When monoclinic Zr2TaC2 (C2/c) is calculated with r²SCAN, the modulus of rigidity (G) is 130 GPa and the E is 318 GPa.

When the (111) surface plane of monoclinic OsGe2 (C2/m) is calculated with r²SCAN, the E_surf is 1.46 J m⁻².

When rhombohedral AuSc7In8F48 (R-3) is calculated with r²SCAN, the formation energy from the elements is -3.32 eV per atom.

We ran r2SCAN+rVV10 on tetragonal Nb5Be2Sb (I4/mcm) and found that its cell volume per atom is 16.2 A^3/atom.

When F at an interstitial site in tetragonal TaNb4C4 (I4/m) is calculated with r²SCAN (remark: with one C atom pushed out of its site), the relaxation volume of one F interstitial is 7.0 Å³.

We ran r2SCAN+rVV10 on orthorhombic Y4CS3 (Cmmm) and found that its magnetic moment per atom is 0.00 μB/atom.

When Pt4Cu3 (R-3m) is calculated with r2SCAN+rVV10, the ρ is 16.81 g/cm³, the energy relative to competing phases is 15 meV atom⁻¹, the E_coh is 5.42 eV per atom and the total DOS at the Fermi energy is 0.66 per eV per atom.

When tetragonal FeNbO4 (I41md) is calculated with r²SCAN, the modulus of rigidity (G) is 95 GPa and the E is 247 GPa.

We ran r2SCAN+rVV10 on the (10-12) surface of Y3InN2 (P63/mmc) and found that its work function Φ is 3.05 eV.

When a neutral missing S atom in monoclinic Pm6CuS5 (C2/m) is calculated with r²SCAN (remark: 4f moments left out), the vacancy-induced Δμ_tot is 0.00 Bohr magnetons.

We ran r²SCAN on MnMoN2 (Pbcm) and found that its computed Eg (direct) is 0.66 eV.

When Ag2CuSnS4 (I-42m) is calculated with r2SCAN+rVV10, the ρ is 5.02 g/cm³, the energy relative to competing phases is 43 meV atom⁻¹, the E_coh is 3.57 eV per atom and the total DOS at the Fermi energy is 0.63 per eV per atom.

In the lab, CdP4 (P21/c) shows a volume of 20.67 Å³/atom (diffraction). We ran PBEsol on monoclinic CdP4 (P21/c) and found that its cell volume per atom is 20.1 A^3/atom.

We ran HSE06 on rhombohedral La2NiMnO6 (R-3) and found that its formation energy from the elements is -2.69 eV per atom.

When F at an interstitial site in monoclinic Ga2GeI8 (C2/m) is calculated with the study of a defect in DD-RSH-CAM (with r2SCAN+rVV10's lattice and size correction), the depth of the defect donor level below the conduction band edge (DD-RSH-CAM functional) is 2.36 eV, the EA − E_VBM of the defect (DD-RSH-CAM) is 0.90 eV and the DD-RSH-CAM depth of the defect's deepest level from the nearer band edge is 0.90 eV.

Measurements on MgF2 (P42/mnm) find a Young's modulus of 138 GPa (298 K). Measurements on MgF2 (tetragonal, P42/mnm) find a shear modulus of 54.66 GPa. We ran r²SCAN on orthorhombic MgF2 (Pbca) and found that its modulus of rigidity (G) is 52 GPa and its E is 132 GPa.

When orthorhombic Ga3SiCN3 (Pmn21) is calculated with r2SCAN+rVV10, the modulus of rigidity (G) is 132 GPa and the E is 328 GPa.

When rhombohedral Al6Ge5 (R-3c) is calculated with r2SCAN+rVV10, the formation energy from the elements is 0.05 eV per atom.

In experiments on CaCrO4 (I41/amd), the formation enthalpy is -1379 kJ/mol (298.15 K). We ran r²SCAN on CaCrO4 (I41/amd) and found that its formation energy from the elements is -2.54 eV per atom.

When the (10-12) surface plane of phi-Mn3Al10 is calculated with r²SCAN, the work function Φ is 4.18 eV.

When ScFeCo2 (Fm-3m) is calculated with r²SCAN, the compression modulus is 143 GPa.

When the (11-20) surface plane of hexagonal NdCo4Ga (P6/mmm) is calculated with r²SCAN, the E_surf is 1.60 J m⁻².

When monoclinic BaHoAgS3 (C2/m) is calculated with HSE06, the cell volume per atom is 24.6 A^3/atom.

We ran r²SCAN on the (10-11) surface plane of hexagonal Pr2Ir3Al (P63/mmc) and found that its work function Φ is 2.93 eV.

When rhombohedral BiAsTeSe2 (R3m) is calculated with HSE06, the computed Eg (direct) is 0.46 eV and the computed electronic band gap Eg with SOC included is 0.00 eV.

We ran r2SCAN+rVV10 on the (111) surface plane of tetragonal In5Bi3 (I4/mcm) and found that its work function Φ is 4.16 eV.

We ran r²SCAN on hexagonal CeNi3Zn2 (P6/mmm) (remark: the magnetic order is undecided) and found that its magnetic moment per atom is 0.00 μB/atom.

When cubic Ni7Si (Fm-3m) is calculated with PBEsol, the magnetic moment per atom is 0.30 μB/atom.

We ran r²SCAN on Sc4Ni2Hg5 (P2/m) and found that its magnetic moment per atom is 0.00 μB/atom.

We ran r2SCAN+U on monoclinic Li4Co2Si3O10 (C2/c) and found that its magnetic moment per atom is 0.00 μB/atom.

When the (210) surface of BaCu2Se2 (Pnma) is calculated with r²SCAN, the valence band maximum below the vacuum level is 4.07 eV.

When Sc3MgAl (Cmcm) is calculated with r2SCAN+rVV10, the magnetic moment per atom is 0.00 μB/atom.